Calculated properties

At the AM05 level, chromium(III) nitride [P63/mmc] (in the unit cell of MoN) shows a net magnetization of 0.24 Bohr magnetons per atom.
At the r2SCAN level, Fe2MoB4 [Immm] ((100) biaxial strain, ε = +2.25%) shows a net magnetization of 0.39 Bohr magnetons per atom.
According to r2SCAN, NiFeW6 [Pm-3] has a net magnetization of 0.38 Bohr magnetons per atom.
According to PBE, NbFePb2O6 [P4/mmm] (in the unit cell of Ba2FeNbO6) has a net magnetization of 0.44 Bohr magnetons per atom.
According to PBE, Li2VCrO4 [C2/m] (-3% uniaxial strain along [001]) has a net magnetization of 0.00 Bohr magnetons per atom.
At the PBEsol level, Pt3Ru3Ce2B4 [P6/mmm] (+1.5% [0001] uniaxial strain) (remark: doubtful) shows a net magnetization of 0.03 Bohr magnetons per atom.
According to PBEsol+U, Pb3VMnO8 [R3m] has a net magnetization of 0.15 Bohr magnetons per atom.
According to LDA, Ni5Co5HfCa [Cmm2] (-2.4% [010] uniaxial strain) has a net magnetization of 0.61 Bohr magnetons per atom.
At the r2SCAN level, LiCrS2 [C2/m] (+1% uniaxial strain along [001], other dimensions held) shows a net magnetization of 0.00 Bohr magnetons per atom.
At the PBEsol level, GaCo [Pm-3m] (in the unit cell of CoFe) shows a net magnetization of 0.00 Bohr magnetons per atom.
According to RPBE, CoAl [P4/nmm] has a net magnetization of 0.54 Bohr magnetons per atom.
At the PBE level, FePd [R-3m] shows a net magnetization of 1.58 Bohr magnetons per atom. In experiments on Fe0.5Pd0.5 (alloy, Fm-3m), the saturation moment per atom is 1.604 μB.
At the PBE level, Ta3Mn3Sn2 [P-6m2] shows a net magnetization of 0.64 Bohr magnetons per atom.
According to HSEsol, Ge2VSbTe5 [P3m1] has a net magnetization of 0.22 Bohr magnetons per atom.
At the PBEsol level, RhCo [Fd-3m] (remark: doubtful) shows a net magnetization of 1.11 Bohr magnetons per atom.
According to PBE, MnCaO2 [C2/m] has a net magnetization of 0.00 Bohr magnetons per atom.
At the BLYP level, Co3Fe [Cmmm] shows a net magnetization of 1.85 Bohr magnetons per atom.
According to r2SCAN+rVV10, chromous fluoride [P21/c] (+2.4% (100) biaxial strain, out-of-plane dimension fixed) has a net magnetization of 1.33 Bohr magnetons per atom.
According to PBE, Cu8Pd12V3P6 [Fm-3m] has a net magnetization of 0.07 Bohr magnetons per atom.
At the PBEsol level, SnMn3 [P63/mmc] shows a net magnetization of 1.24 Bohr magnetons per atom.
At the PBE+U level, TiMn5O8 [C2/m] shows a net magnetization of 0.41 Bohr magnetons per atom.
At the HSEsol level, potassium hexachloromolybdate(IV) [Fm-3m] ((111) biaxial strain, ε = +2.25%) shows a net magnetization of 0.22 Bohr magnetons per atom.
At the PBEsol level, Fe4ScLuO8 [C2/m] (remark: not the ground state) shows a net magnetization of 1.29 Bohr magnetons per atom.
At the PBEsol level, Li3CrS4 [P-43m] shows a net magnetization of 0.12 Bohr magnetons per atom.